Computed values

* MnFe2 [C2/m]: MACE-MPA-0 (machine-learned potential) compression modulus 128 GPa
* ScTaC2 [P6_3/mmc], (11-20) biaxial strain, ε = -1%: GGA-PBE density of states within about 0.2 eV of the Fermi energy 0.149 states/eV per atom, strain energy per atom 3.557 meV atom⁻¹, mean biaxial stress (tension positive) -4.811 GPa
* MgZn4S5 [R3m], (0001) biaxial strain, ε = +1%: GGA-PBE mean atomic volume 21.0 Å3/atom
* Mg4SnZnO6 [P2/m], at 6 GPa: mBJ calculated lowest direct bandgap 1.389 eV
* Mg3Zn2O5 [R-3m], under uniaxial strain of -1.5% in the [0001] direction: GGA-PBEsol strain energy per atom 1.883 meV atom⁻¹, σ (uniaxial, tension positive) -4.242 GPa
* TaW6N7 [R-3]: r²SCAN (remark: doubtful: the average over energy may be far from the value at the Fermi level itself, and can even change the other way) density of states within about 0.4 eV of the Fermi energy 0.370 states/eV per atom
* InCr2Mn3O9 [P63cm]: PBE+U largest on-site spin moment 3.920 Bohr magnetons
* AgGaBr4, isolated sheet: revTPSS calculated band gap 1.60 eV
* diamond cubic Si [Fd-3m]: optB88-vdW (remark: without LO-TO splitting) highest-frequency Γ mode without LO–TO splitting 499 cm^-1 [experimental value: highest zone-centre phonon = 520 cm⁻¹ (diamond cubic, single crystal, micro-Raman)]
* Ta4GeC3 [P-43m]: LDA (VWN) calculated band gap 0.00 eV
* ZrTiSe3Te [P2_1/m]: rev-vdW-DF2 calculated band gap 0.00 eV
* rock-salt CoO [Fm-3m]: GGA-PBE (remark: not the ground state) net magnetization 1.44 Bohr magnetons per atom